DFT results

With r2SCAN+rVV10, we obtain for Mn_Fe in Ca2LaFeO6 (space group R-3) (on 1 of 4 sublattice sites) (remark: not the ground state) a substitution energy of -0.85 eV.
With SOGGA, we obtain for Rh4Co (space group C2/m) an electronic density of states near the Fermi level (within about 0.2 eV) of 1.366 states/eV per atom, a spin polarisation near the Fermi level of -5.12 % and a largest on-site spin moment of 1.718 μ_B.
With HSE, we obtain for a (10-10) film of Y3NiIn5 (about 13 Å thick (on the ordered crystal's own axes)) (remark: doubtful) a WF of 3.71 eV.
Calculations on S_P (6-fold site) in CsRbAuP (space group Amm2) (on 1 of 8 sublattice sites) with r²SCAN yield an a of 6.424 Å, a lattice constant b of 10.61 Å, a unit-cell edge length c of 7.721 Å, a ⟨d⟩ from the doped site to its 2 NNs of 2.473 Å and a relative change in volume per atom of -1.511 %.
With PET-MAD-S 1.6 (machine-learned potential), we obtain for B_i⁰ in LaRhNiSnAs (space group P4/nmm) (30-atom simulation cell, with respect to the elemental phases) a ΔE_f of 1.05 eV.
Calculations on a two-dimensional (2D) nanosheet of NbMoSe3Te (space group Pmn2_1) (1L) with HISS (remark: doubtful) yield a WF of 5.80 eV.
Calculations on the Nb2Pd(101) surface (space group I4/mcm) (film 9.9 angstroms in thickness) with AM05 (remark: doubtful: it includes the strain energy of another functional's geometry) yield a surface energy per unit area of 2.40 J m⁻².
With r²SCAN, we obtain for Va_Ir⁰ in BaIr4Ge6 (space group I-42m) (33-atom simulation cell, with respect to the elemental phases) a ΔE_f of 2.21 eV.
With HSE, we obtain for Cd_Ga (next to 1 Se and 3 Te) in Ga2SeTe2 (space group Cm) (on 1 of 12 sublattice sites) a computed largest eigenvalue gap in the neighborhood of the Fermi level of 0.562 eV and a computed energy separation between the highest filled and lowest empty states of 0.000 eV. In experiments on undoped Ga2SeTe2 (defect zincblende with ordered vacancy planes, F-43m), the band gap is 1.22 eV (optical transmission and reflectance).
Calculations on Ca2RuSi2 (space group C2/m) with TASK yield an electronic density of states near the Fermi level (within about 0.2 eV) of 0.442 states/eV per atom.
Calculations on Al_Ti in Ag2Cu2TiS4 (space group I-42m) (on 1 of 4 sublattice sites) with DFT-LDA (remark: doubtful: the moment doesn't fit the electron count, so bands are partly filled on this k-mesh) yield a net magnetic moment of the simulation cell (spin only) of 0.507 μ_B and a largest on-site spin moment of 0.044 μ_B.
With r²SCAN, we obtain for ordered ScP0.5As0.5 (space group R-3m) an electronic density of states near the Fermi level (within about 0.4 eV) of 0.121 states/eV per atom.